DFT results

According to rev-vdW-DF2, SnSe (stannous selenide) [Fmm2, orthorhombic] (at 3 GPa) has a V/N of 26.6 Å^3/atom. In experiments on SnSe (Fm-3m) at ambient pressure, the volume is 27.27 Å³/atom (diffraction).
At the rVV10 level, SrGa2H6 [R3m, rhombohedral] shows a V/N of 14.8 Å^3/atom.
According to PBEsol, Sr2Ca4TeSe4S [C2, monoclinic] has a V/N of 27.2 Å^3/atom.
According to PET-OMAD-S (machine-learned potential), In4PAs2Sb [R3m, rhombohedral] has a V/N of 29.0 Å^3/atom.
According to SG4, Rb2Te (dirubidium telluride) [P4/nmm, tetragonal] has a V/N of 46.3 Å^3/atom.
According to GAM, CuF3 (copper trifluoride) [P6322, hexagonal] (-3% biaxial strain in the (10-10) plane) has a V/N of 11.2 Å^3/atom.
According to PBEsol, TiRhNi2 [P4/mmm, tetragonal] has a V/N of 12.1 Å^3/atom.
At the SevenNet-l3i5 (machine-learned potential) level, Heusler TiPd2Sn [Fm-3m, cubic] shows a V/N of 16.9 Å^3/atom.
According to SevenNet-l3i5 (machine-learned potential), Fe2P2O7 (iron(II) diphosphate) [C2/m, monoclinic] (remark: doubtful: it relaxed to a cell whose proportions differ from the given one's by over 8%) has a V/N of 11.5 Å^3/atom. When Fe2P2O7 (P21/c) is measured, the volume is 10.37 Å³/atom (296 K, diffraction).
At the HSE06+D3(BJ) level, BiSAt [P21/m, monoclinic] shows a V/N of 33.6 Å^3/atom.
According to PBEsol, Lu2O3 (lutetium sesquioxide) [R-3, rhombohedral] has a V/N of 14.2 Å^3/atom. Measurements on Lu2O3 (I213) find a volume of 13.94 Å³/atom (diffraction).
At the optPBE-vdW level, 1T-NbSe2 [P-3m1] (-0.75% uniaxial strain along [1-100]) shows a V/N of 22.9 Å^3/atom. Experimentally, unstrained NbSe2 (P-6m2) has a volume of 21.56 Å³/atom (diffraction).
At the LC-ωPBE level, PbBeZn2S4 [P3m1] shows a V/N of 20.7 Å^3/atom.
According to HSE06, SrMgAgSn2 [I-4m2] (-1.5% uniaxial strain along [001]) has a V/N of 26.5 Å^3/atom.
According to PET-OMAD-S (machine-learned potential), In5As2Sb3 [R3m, rhombohedral] (+0.75% biaxial strain in the (11-20) plane) has a V/N of 32.3 Å^3/atom.
At the PBEsol level, RbMg4Sb3 [P4/mmm, tetragonal] shows a V/N of 30.6 Å^3/atom.